SnTaSbO6 [#5] by PBEsol (remark: doubtful) -> orientationally averaged electronic relative permittivity εr,∞ 5.854, mean long-wavelength refractive index 2.420
β-calcium nitride by r2SCAN -> orientationally averaged electronic relative permittivity εr,∞ 6.006, mean long-wavelength refractive index 2.451
Ag3NbSe2Te2 [#35] by SOGGA -> orientationally averaged electronic relative permittivity εr,∞ 6.629, mean long-wavelength refractive index 2.575
B3 beryllium selenide by PBEsol -> orientationally averaged electronic relative permittivity εr,∞ 6.120, mean long-wavelength refractive index 2.474, birefringence Δn (ne − no) 0.000; vs experimental value: electronic permittivity 6.1